{"formula": "Sb2SeTe2", "sg": "R-3m", "case": "sheet, 1 layer", "xc": "r2SCAN+D4", "remark": "doubtful", "ionization potential [eV]": 5.0}
{"formula": "Al2NP", "sg": "No. 160", "xc": "PBE", "lattice constant a [Å]": 3.483, "lattice constant c [Å]": 17.48}
{"formula": "ruthenium metal", "case": "Au substitutional, 4.17% Au doping", "xc": "r2SCAN+SOC", "density of states within about 0.4 eV of the Fermi level [states/eV per atom]": 0.825}
{"formula": "tricobalt tetroxide", "sg": "No. 227", "case": "neutral Co-site vacancy (4-fold site), supercell of 28 atoms", "xc": "vdW-DF", "remark": "not the ground state", "net spin moment of the cell [μB]": 11, "largest spin moment on one atom [μB]": 2.466}
{"formula": "BiNa", "case": "(110) film, thickness ≈ 12 Å, indexed as {100} in the underlying cubic cell", "xc": "PBEsol", "lattice constant a [Å]": 4.793, "lattice constant b [Å]": 4.840, "mean distance to the nearest neighbour [Å]": 3.331, "height between the outermost atoms [Å]": 10.23}
{"formula": "PtSn2ZrSe8", "sg": "No. 10", "xc": "r2SCAN+D3(BJ)", "mean spacing of the layers [Å]": 6.182}
{"formula": "SnSiGe2", "sg": "No. 6", "case": "Al substituting for Si (site 1 of 3), 1-in-6 replacement", "xc": "PBE", "density of states within about 0.4 eV of the Fermi level [states/eV per atom]": 0.141}
{"formula": "SiO2", "sg": "C2", "case": "neutral Si interstitial, 24-atom cell, O-rich", "xc": "SevenNet-l3i5 (machine-learned potential)", "formation energy [eV]": 11.5}
{"formula": "MoWS2Se2", "sg": "No. 6", "case": "sheet, thickness 1 layer", "xc": "PBE+D3(BJ)", "electron affinity [eV]": 3.7}
{"formula": "GaAlAsBi(11-20) surface", "sg": "No. 160", "case": "film 4.3 angstroms in thickness", "xc": "LDA", "electron affinity [eV]": 3.9}
{"formula": "HfSiC2(11-20) surface", "sg": "No. 160", "case": "film 9.9 angstroms in thickness", "xc": "RPBE", "ionization potential [eV]": 3.6}
{"formula": "monoclinic Nb6C5", "xc": "LDA", "lattice constant a [Å]": 5.424, "lattice constant b [Å]": 9.373, "lattice constant c [Å]": 5.414, "β of the conventional cell [°]": 109.6, "experiment": "a = 5.447, b = 9.435, c = 5.447 Å (diffraction, on the paper's own axes)"}
{"formula": "roquesite (copper indium sulfide)", "case": "(110) surface plane, film 5.9 angstroms in thickness", "xc": "PBE", "mean distance to the nearest neighbour [Å]": 2.305, "distance between the film's outermost nuclei [Å]": 4.284, "shortest distance between two atoms [Å]": 2.225}
{"formula": "FeTeS", "sg": "Pmn21", "xc": "optB86b-vdW", "remark": "doubtful", "mean electron effective mass [electron masses]": 1.38}
{"formula": "SnSi5C6", "sg": "No. 156", "case": "neutral Si-site vacancy (site 2 of 5), supercell of 48 atoms", "xc": "PBEsol", "mean outward shift of the defect site's first shell of neighbours [Å]": 0.259, "largest shift of a host atom [Å]": 0.307}
{"formula": "spinel zinc orthostannate", "case": "neutral Zn-on-Sn antisite defect, supercell of 28 atoms", "xc": "r²SCAN", "mean outward shift of the defect site's first shell of neighbours [Å]": 0.012, "largest shift of a host atom [Å]": 0.049}